{"formula": "ordered Sn0.25Si0.75O2", "sg": "P3", "case": "(0001) plane strained biaxially by +3%", "xc": "GGA-PBE", "calculated band gap Eg [eV]": 3.54}
{"formula": "Zn3Hg3S3TeSe2", "sg": "P31m", "case": "with the lattice vectors of Cd3Hg3S3TeSe2", "xc": "HSE06", "calculated band gap Eg [eV]": 0.84}
{"formula": "HfTaNb2C4", "sg": "Cmmm", "case": "at 4.5 GPa", "xc": "MS2", "calculated band gap Eg [eV]": 0.00}
{"formula": "GeSi3C4", "sg": "P3m1", "xc": "GW (G0W0 from PBE)", "calculated band gap Eg [eV]": 2.74}
{"formula": "ordered Sr0.5Ca0.5TiO3", "sg": "I-42m", "xc": "TPSS", "calculated band gap Eg [eV]": 2.25}
{"formula": "Li2PdO2", "sg": "Immm", "case": "-1.5% uniaxial strain along [010]", "xc": "PBE0@PBE", "calculated band gap Eg [eV]": 3.85}
{"formula": "InGa5N6", "sg": "Cm", "case": "+1% [001] uniaxial strain", "xc": "LDA", "calculated band gap Eg [eV]": 1.37}
{"formula": "ScGaO3", "sg": "R3c", "xc": "GGA-PBEsol", "calculated band gap Eg [eV]": 3.71}
{"formula": "ordered SnS1.25Se0.75", "sg": "P3m1", "case": "(0001) plane strained biaxially by +2.4%", "xc": "HSE06@PBE", "calculated band gap Eg [eV]": 1.22, "measured": "unstrained SnS1.25Se0.75 (alloy, P-3m1): optical gap = 1.71 eV (300 K, piezoreflectance)"}
{"formula": "SnSSe", "case": "freestanding sheet, +0.75% in-plane uniaxial strain perpendicular to the shortest lattice vector", "xc": "r²SCAN", "calculated band gap Eg [eV]": 1.23}
{"formula": "ordered Zr0.75Ti0.25O2", "sg": "P-43m", "xc": "HSEsol", "calculated band gap Eg [eV]": 5.12}
{"formula": "Cs2PdC2", "sg": "P-3m1", "xc": "GGA-PBEsol", "calculated band gap Eg [eV]": 1.63}
{"formula": "h-boron nitride", "case": "(0001) plane strained biaxially by -0.5%", "xc": "HSE06@PBE", "calculated band gap Eg [eV]": 4.86, "measured": "unstrained BN (hexagonal, P63/mmc): band gap = 6.4 eV (approximate)"}
{"formula": "AgCuCl2", "sg": "P3m1", "case": "+1.2% biaxial strain in the (0001) plane", "xc": "LDA", "calculated band gap Eg [eV]": 0.18}
{"formula": "CO2", "sg": "C2221", "xc": "HSE06@PBE", "calculated band gap Eg [eV]": 9.32}
{"formula": "HfNiSi", "sg": "F-43m", "case": "(001) plane strained biaxially by -0.75%", "xc": "HSE06", "calculated band gap Eg [eV]": 0.82}